Calculated properties

- Cs4Mg2SbAsI2 (P1): PET-OMAD-S (machine-learned potential) volume 43.6 Å³/atom
- intermetallic MoRu (P-6m2): PBE volume 14.8 Å³/atom
- Ga2SeS (R3m): PET-OMat-S+D3(BJ) (machine-learned potential) volume 22.9 Å³/atom
- cubic BaF2 (Fm-3m): SCAN volume 19.6 Å³/atom; vs experimental value: volume 19.86 Å³/atom (diffraction)